DFT results

Compound	Symmetry	Case	Functional	Remark	Result	expt.
Eu1 H2	Pnma	under biaxial strain of +1.5% in the (001) plane	SCAN	-	maximum local spin moment 6.616 Bohr magnetons	-
MnZrO2Br2	Pmm2	-	vdW-DF-cx	-	maximum local spin moment 4.384 Bohr magnetons	-
LiCoF4	P21/c	-1% uniaxial strain along [100]	DFT-PBE	not the ground state	maximum local spin moment 3.115 Bohr magnetons; strain energy 0.272 meV/atom; uniaxial stress σ (positive in tension) -0.616 GPa	unstrained LiCoF4 (P21/c): ordered moment 3.62 μB (for Co, 2 K, neutron powder diffraction)
Cu1 F4 Li1 Ni1	Imma	-	PBE+U	-	maximum local spin moment 1.840 Bohr magnetons	-
F6 Fe1 Rb3	Fm$\bar{3}$m	-	DFT-r2SCAN	-	maximum local spin moment 4.290 Bohr magnetons	-
Bi2 Fe1 O4	P4/ncc	-	DFT-r2SCAN	-	maximum local spin moment 3.640 Bohr magnetons	-
rhombohedral BiFeO3	R3c	+1.5% biaxial strain in the (0001) plane	PBE+U	-	maximum local spin moment 4.132 Bohr magnetons	unstrained BiFeO3 (perovskite, R3c): ordered moment 3.7 μB (for Fe, neutron diffraction)
Ca1 Mn2 Sb2	P$\bar{3}$m1	under 4 GPa	DFT-PBE	-	maximum local spin moment 3.672 Bohr magnetons	Ca1 Mn2 Sb2 (P-3m1) at ambient pressure: ordered moment 3.4 μB (for Mn, neutron diffraction)
Nb1 O8 Ti2 Zr1	C222	under biaxial strain of +0.8% in the (010) plane	DFT (LDA)	doubtful	maximum local spin moment 0.000 Bohr magnetons	-
paraelectric hexagonal YMnO3	P63/mmc	-	DFT-PBE	-	maximum local spin moment 3.166 Bohr magnetons	YMnO3 (hexagonal YMnO3 type, P63cm): ordered moment 3.5 μB (for Mn, neutron diffraction)
CrTaO4	Cmcm	-	DFT-PBE	-	maximum local spin moment 2.791 Bohr magnetons	-
Li2 Mn3 O8 Ta1	R$\bar{3}$m	-	PBE+U	-	maximum local spin moment 3.880 Bohr magnetons	-
cubic perovskite KMnF3	Pm-3m	spins alternating (111) planes	rev-vdW-DF2+U	-	maximum local spin moment 4.648 Bohr magnetons	KMnF3 (perovskite, Pm-3m): ordered moment 5 μB (for Mn)
Li2CuW2O8	P-1	-	PBE+U	-	maximum local spin moment 0.758 Bohr magnetons	ordered moment 0.65 μB (for Cu, at 1.5 K, by neutron diffraction, on a polycrystal)
B3 C3 Fe4 O15	R3	-	DFT-r2SCAN	-	maximum local spin moment 4.030 Bohr magnetons	-
α-MnTe	P63/mmc	-3% uniaxial strain along [0001]	PW91	-	maximum local spin moment 4.223 Bohr magnetons	unstrained MnTe (NiAs type, P63/mmc): ordered moment 5 μB (for Mn)
Fe1 Si2 Y2	C2/m	-	DFT-PBE	-	maximum local spin moment 0.000 Bohr magnetons	-
Cd1 Co1 Cr4 O8	F$\bar{4}$3m	-	mBJ	not the ground state	maximum local spin moment 2.804 Bohr magnetons	-
Cd2 Mn1 Te3	Cm	uniaxial strain ∥ [010]: +2%	DFT (LDA)	-	maximum local spin moment 4.561 Bohr magnetons	-
Ba2 Mo1 S6 Ti1	P$\bar{3}$m1	-	DFT (LDA)	doubtful	maximum local spin moment 0.000 Bohr magnetons	-
C2 Mn3 Pr1	P6/mmm	-	DFT (LDA)	-	maximum local spin moment 0.000 Bohr magnetons	-
Cs2Mn3TiF12	R-3m	-	PBE+U	-	maximum local spin moment 4.670 Bohr magnetons	-
Gd1 O1 P1 Zn1	R$\bar{3}$m	uniaxial strain ∥ [1$\bar{1}$00]: +1%	DFT-PBE	-	maximum local spin moment 6.877 Bohr magnetons	-
chromite (FeCr$_2$O$_4$)	-	under biaxial strain of +1% in the (001) plane	r2SCAN+rVV10	-	maximum local spin moment 3.232 Bohr magnetons	-